1. Ba5Cr5O14 in C2/m: r2SCAN+U dω/dP of the highest-frequency phonon 4.5 cm-1/GPa, −d ln ω_max/d ln V 0.58, minimum mode Grüneisen parameter γ_min (ω ≥ 50 cm-1) 0.23, bulk modulus (K) 109 GPa
2. G-phase Zr6Co7Al16: DFT (r2SCAN) dω/dP of the highest-frequency phonon 4.7 cm-1/GPa, −d ln ω_max/d ln V 1.60, minimum mode Grüneisen parameter γ_min (ω ≥ 50 cm-1) 0.5, bulk modulus (K) 137 GPa
3. CaMnF5 in C2/c: r2SCAN+U dω/dP of the highest-frequency phonon 8.9 cm-1/GPa, −d ln ω_max/d ln V 1.05, minimum mode Grüneisen parameter γ_min (ω ≥ 50 cm-1) -7.1, bulk modulus (K) 75 GPa
4. 1T-vanadium disulfide in P-3m1: r2SCAN+rVV10 dω/dP of the highest-frequency phonon 5.2 cm-1/GPa, −d ln ω_max/d ln V 0.47, minimum mode Grüneisen parameter γ_min (ω ≥ 50 cm-1) 0.47, bulk modulus (K) 35 GPa
5. MoRu3 in P6_3/mmc: DFT (r2SCAN) dω/dP of the highest-frequency phonon 2.0 cm-1/GPa, −d ln ω_max/d ln V 2.69, minimum mode Grüneisen parameter γ_min (ω ≥ 50 cm-1) 2.0, bulk modulus (K) 319 GPa
6. Sc4InN3 in P6_3/mmc: DFT (r2SCAN) dω/dP of the highest-frequency phonon 4.5 cm-1/GPa, −d ln ω_max/d ln V 1.08, minimum mode Grüneisen parameter γ_min (ω ≥ 50 cm-1) 1.03, bulk modulus (K) 142 GPa
7. CdZn3Se4 in Amm2: r2SCAN+rVV10 dω/dP of the highest-frequency phonon 5.9 cm-1/GPa, −d ln ω_max/d ln V 1.70, minimum mode Grüneisen parameter γ_min (ω ≥ 50 cm-1) -1.7, bulk modulus (K) 63 GPa
8. tantalum hemicarbide in Pnma: DFT (r2SCAN) dω/dP of the highest-frequency phonon 3.1 cm-1/GPa, −d ln ω_max/d ln V 1.21, minimum mode Grüneisen parameter γ_min (ω ≥ 50 cm-1) 1.1, bulk modulus (K) 274 GPa
9. bismuth niobate in P-1: DFT (r2SCAN) dω/dP of the highest-frequency phonon 2.4 cm-1/GPa, −d ln ω_max/d ln V 0.23, minimum mode Grüneisen parameter γ_min (ω ≥ 50 cm-1) -1.1, bulk modulus (K) 86 GPa
10. FeSn2(BO3)2 in C2/m: r2SCAN+U+rVV10 dω/dP of the highest-frequency phonon 4.9 cm-1/GPa, −d ln ω_max/d ln V 0.13, minimum mode Grüneisen parameter γ_min (ω ≥ 50 cm-1) -0.3, bulk modulus (K) 33 GPa
11. HoCoSi2 in Cmcm: DFT (r2SCAN) dω/dP of the highest-frequency phonon 6.0 cm-1/GPa, −d ln ω_max/d ln V 1.86, minimum mode Grüneisen parameter γ_min (ω ≥ 50 cm-1) 0.7, bulk modulus (K) 135 GPa
12. BaVOF4 in Fdd2: r2SCAN+U dω/dP of the highest-frequency phonon 4.3 cm-1/GPa, −d ln ω_max/d ln V 0.23, minimum mode Grüneisen parameter γ_min (ω ≥ 50 cm-1) -2.3, bulk modulus (K) 53 GPa
13. YAg3Te3 in R-3: r2SCAN+rVV10 dω/dP of the highest-frequency phonon 5.6 cm-1/GPa, −d ln ω_max/d ln V 1.50, minimum mode Grüneisen parameter γ_min (ω ≥ 50 cm-1) 1.0, bulk modulus (K) 43 GPa
14. MgCu4In in F-43m: DFT (r2SCAN) dω/dP of the highest-frequency phonon 6.0 cm-1/GPa, −d ln ω_max/d ln V 2.21, minimum mode Grüneisen parameter γ_min (ω ≥ 50 cm-1) 0.9, bulk modulus (K) 113 GPa
15. Sb3AsS6 in Pmc2_1: r2SCAN+rVV10 dω/dP of the highest-frequency phonon 0.0 cm-1/GPa, −d ln ω_max/d ln V 0.00, minimum mode Grüneisen parameter γ_min (ω ≥ 50 cm-1) -0.4, bulk modulus (K) 24 GPa
16. two-layer pseudowollastonite (calcium metasilicate) in C2/c: DFT (r2SCAN) dω/dP of the highest-frequency phonon 6.9 cm-1/GPa, −d ln ω_max/d ln V 0.52, minimum mode Grüneisen parameter γ_min (ω ≥ 50 cm-1) -0.09, bulk modulus (K) 87 GPa; vs measured: bulk modulus = 76 GPa (single crystal, single-crystal XRD in diamond anvil cell to 13.6 GPa)
17. Mn5SiB2 in I4/mcm: DFT (r2SCAN) dω/dP of the highest-frequency phonon 3.7 cm-1/GPa, −d ln ω_max/d ln V 0.98, bulk modulus (K) 164 GPa
18. LN-type zinc metatitanate: DFT (r2SCAN) dω/dP of the highest-frequency phonon 3.6 cm-1/GPa, −d ln ω_max/d ln V 0.90, minimum mode Grüneisen parameter γ_min (ω ≥ 50 cm-1) -0.26, bulk modulus (K) 192 GPa
19. DyMgSn in I4/mmm: DFT (r2SCAN) dω/dP of the highest-frequency phonon 6.3 cm-1/GPa, −d ln ω_max/d ln V 1.53, minimum mode Grüneisen parameter γ_min (ω ≥ 50 cm-1) 0.9, bulk modulus (K) 62 GPa
20. YAg2 in I4/mmm: DFT (r2SCAN) dω/dP of the highest-frequency phonon 3.6 cm-1/GPa, −d ln ω_max/d ln V 1.75, minimum mode Grüneisen parameter γ_min (ω ≥ 50 cm-1) 1.6, bulk modulus (K) 82 GPa
21. Co3NiSi8 in Pm-3m: DFT (r2SCAN) dω/dP of the highest-frequency phonon 4.0 cm-1/GPa, −d ln ω_max/d ln V 1.91, minimum mode Grüneisen parameter γ_min (ω ≥ 50 cm-1) 1.41, bulk modulus (K) 193 GPa
22. Y3Ta2N6 in I4/mmm: DFT (r2SCAN) dω/dP of the highest-frequency phonon 3.9 cm-1/GPa, −d ln ω_max/d ln V 0.89, minimum mode Grüneisen parameter γ_min (ω ≥ 50 cm-1) 0.18, bulk modulus (K) 189 GPa
23. TiNi2Cu in Pmmn: DFT (r2SCAN) dω/dP of the highest-frequency phonon 2.9 cm-1/GPa, −d ln ω_max/d ln V 1.90, minimum mode Grüneisen parameter γ_min (ω ≥ 50 cm-1) 1.5, bulk modulus (K) 193 GPa
24. ordered Mg0.25Hg0.25Cd0.5S in I-42m: r2SCAN+rVV10 dω/dP of the highest-frequency phonon 10.8 cm-1/GPa, −d ln ω_max/d ln V 1.90, minimum mode Grüneisen parameter γ_min (ω ≥ 50 cm-1) -1.1, bulk modulus (K) 62 GPa
25. cubic ZrO2 in Fm-3m: DFT (r2SCAN) dω/dP of the highest-frequency phonon 3.3 cm-1/GPa, −d ln ω_max/d ln V 1.48, minimum mode Grüneisen parameter γ_min (ω ≥ 50 cm-1) 1.48, bulk modulus (K) 257 GPa; vs measured: ZrO2 (cubic, Fm-3m): bulk modulus = 239 GPa (film, nanostructure, nanocrystalline, 5-10 nm grains, stabilizer-free, derived from indentation, nanoindentation)
26. AgBiMo2O8 in I-4: DFT (r2SCAN) dω/dP of the highest-frequency phonon 1.4 cm-1/GPa, −d ln ω_max/d ln V 0.15, minimum mode Grüneisen parameter γ_min (ω ≥ 50 cm-1) -0.93, bulk modulus (K) 89 GPa
27. Mg2Ta2O7 in P-1: DFT (r2SCAN) dω/dP of the highest-frequency phonon 5.0 cm-1/GPa, −d ln ω_max/d ln V 0.68, bulk modulus (K) 118 GPa
28. Al7BN8 in Cm: DFT (r2SCAN) dω/dP of the highest-frequency phonon 3.8 cm-1/GPa, −d ln ω_max/d ln V 1.03, minimum mode Grüneisen parameter γ_min (ω ≥ 50 cm-1) -0.25, bulk modulus (K) 221 GPa
29. Lu2O3 in Ia-3: DFT (r2SCAN) dω/dP of the highest-frequency phonon 5.0 cm-1/GPa, −d ln ω_max/d ln V 1.34, minimum mode Grüneisen parameter γ_min (ω ≥ 50 cm-1) -0.8, bulk modulus (K) 164 GPa; vs measured: bulk modulus = 144 GPa (powder, equation of state)
30. Ti2GeSi3 in C2221: DFT (r2SCAN) dω/dP of the highest-frequency phonon 4.7 cm-1/GPa, −d ln ω_max/d ln V 1.56, minimum mode Grüneisen parameter γ_min (ω ≥ 50 cm-1) 0.3, bulk modulus (K) 139 GPa
31. L-Mg2NF: DFT (r2SCAN) dω/dP of the highest-frequency phonon 7.1 cm-1/GPa, −d ln ω_max/d ln V 1.30, minimum mode Grüneisen parameter γ_min (ω ≥ 50 cm-1) -0.4, bulk modulus (K) 107 GPa
32. Mo3S4 in P-1: DFT (r2SCAN) dω/dP of the highest-frequency phonon 3.3 cm-1/GPa, −d ln ω_max/d ln V 0.96, minimum mode Grüneisen parameter γ_min (ω ≥ 50 cm-1) -1.1, bulk modulus (K) 125 GPa